Crystal  Symmetry  System  Method  Remark  Result  measured
HfSn3S2Se6  P3m1  I(Se) center (site 3 of 6), 1 out of 18  PBE+D3(BJ)  doubtful  net magnetic moment of the simulation cell (spin only) 0.458 μB; maximum atom-resolved spin moment 0.078 μB  -
marcasite-type RuSb2  Pnnm  (100) surface, 15.0 Å film  PW91  -  WF 4.60 eV  -
B1 SrO  -  -  PBE+D3(BJ)  -  volume per atom 17.2 A^3/atom  volume = 17.19 Å³/atom (298 K, diffraction)
Nb3CN2 (11-20) surface  P-6m2  d_slab = 6.0 Å  PBE  -  WF 3.99 eV  -
B2 YRh  Pm-3m  (110) surface, 19.1 Å film  rev-vdW-DF2  -  density of states within about 0.2 eV of the Fermi energy 0.617 states/eV per atom  -
D019 Fe3Ga  -  -  PW91  -  density of states within about 0.2 eV of the Fermi energy 0.719 states/eV per atom; spin polarization around the Fermi energy 8.98 %; maximum atom-resolved spin moment 2.151 μB  Fe3Ga (Fm-3m): ordered moment = 2.18 μB (for Fe, 298 K, site D)
ordered Rb0.5K0.5Ba0.5Sr2.5  Amm2  -  PET-OMat-S (machine-learned potential)  -  bulk modulus B0 8 GPa  -
Ga2AlSbAs2 (100) surface  Imm2  d_slab = 8.3 Å  RPBE  doubtful: it includes the strain energy of another functional's geometry  surface energy 0.45 J/m²  -
BiSbSTe2  Cm  -  PET-OMAD-S (machine-learned potential)  -  minimum optical phonon frequency ω_min at the Γ point (imaginary modes negative) 34.30 1/cm  -
NaBH4  P42/nmc  (001) surface, 5.8 Å film  PBEsol  -  ionization energy 6.77 eV  -
ordered In0.25Ga0.25Al0.5N  Pm  Sn(Ga) center, 1 out of 4  PBE  -  lattice parameter a 5.308 angstrom; unit-cell parameter b 3.269 angstrom; unit-cell edge length c 5.747 angstrom; mean dopant–neighbour distance over the 4 closest atoms 2.133 angstrom; relative change in volume per atom 2.613 %  -
Mo4FeCoB4  P4/m  -  SCAN  -  calculated energy band gap 0.00 eV  -